Computed values

LAK run on MgHfN2 in I-42d finished: theoretical direct band gap = 3.334 eV
DFT-LDA run on trigonal lead(II) bromide in P-3m1 finished: theoretical direct band gap = 2.285 eV [observed: PbBr2 (Pnma): band gap 4.1 eV (8 K, two-photon excitation spectroscopy)]
GGA-PBE run on pyrite iron diselenide(001) surface, 11.4 Å slab (remark: doubtful) finished: theoretical direct band gap = 0.221 eV
HSE06@PBE run on orthorhombic ordered SnS0.5Se0.5 in Amm2, two-dimensional (2D) nanosheet, N = 3 layers (remark: doubtful) finished: theoretical direct band gap = 1.120 eV